Calculated properties

SrBaSF2 in P3m1, #156 | r2SCAN+U ΔSCF, scaled to measurement | estimated energy of the first Ce³⁺ 4f–5d absorption band: 3.45 eV
Sc3Lu3Gd10O24 in R-3, #148, site: Gd1 | PBEsol ΔSCF, scaled to measurement | estimated energy of the first Ce³⁺ 4f–5d absorption band: 2.08 eV
ZrCa2O4 in Pbam, #55 | PBEsol ΔSCF, scaled to measurement | estimated energy of the first Ce³⁺ 4f–5d absorption band: 2.80 eV
cesium strontium bromide in Pnma, #62 | PBEsol ΔSCF, scaled to measurement | estimated energy of the first Ce³⁺ 4f–5d absorption band: 3.70 eV